Formula  Space group  System  Theory  Result  experiment
Sn2BO3Br  P321  -  DFT (PBEsol)  bulk modulus B0 37 GPa  -
B2NP  P-4m2  -  DFT (LDA)  cell volume per atom 8 Å^3/atom  -
Ga4 N1 P2 Sb1  P3m1, trigonal  -  MS-PBEl  cell volume per atom 20 Å^3/atom  -
NbSTe  P3m1  -  DFT (LDA)  DOS within ~0.2 eV of EF 0.793 states/eV per atom  -
Pb6 Se1 Te5  C2/m, monoclinic  -  DFT (PBEsol)  G_VRH 27.21 GPa; Hill-averaged Young's modulus 68.12 GPa; Poisson's ratio νH in the Hill approximation 0.252; vL (polycrystal) 3.139 km/s; shear sound speed (polycrystalline) 1.808 km/s  -
Ag1 Pd2 Zn1  P4/mmm, tetragonal  -  hybrid DFT (HSE06)  bulk modulus B0 130 GPa  -
Pt1 Si2  Pnnm, orthorhombic  -  MS-B86bl  calculated Eg 0.0 eV  -
BaTiSe3  P4mm  -  WC  frequency of the lowest Γ-point optical mode (negative values denote imaginary frequencies) -30.46 cm⁻¹  -
Cd3 Hg1 Mg2 Se6  P3m1, trigonal  -  DFT (r2SCAN)  frequency of the lowest Γ-point optical mode (negative values denote imaginary frequencies) 18.42 cm⁻¹; average lattice thermal conductivity at 300 K 2.348 W m-1 K-1; lattice contribution to the thermal conductivity normal to the c axis at 300 K 2.953 W m-1 K-1; lattice thermal conductivity (κxx + κyy + κzz)/3 at 300 K with one isotope per element 2.403 W m-1 K-1  -
hexagonal zinc telluride  P6₃mc, hexagonal  +2.4% equibiaxial strain in (0001)  evGW0@r²SCAN  calculated Eg 2.3 eV  ZnTe (P63mc): band gap = 2.3 eV (nanostructure, micro-photoluminescence of single nanowires at room temperature)
nickel diarsenate  C2/m, monoclinic  under 15 GPa  PBEsol0  calculated Eg 5.4 eV  -
Si6GeC5  P31m  -  DFT (PBEsol)  cell volume per atom 12 Å^3/atom  -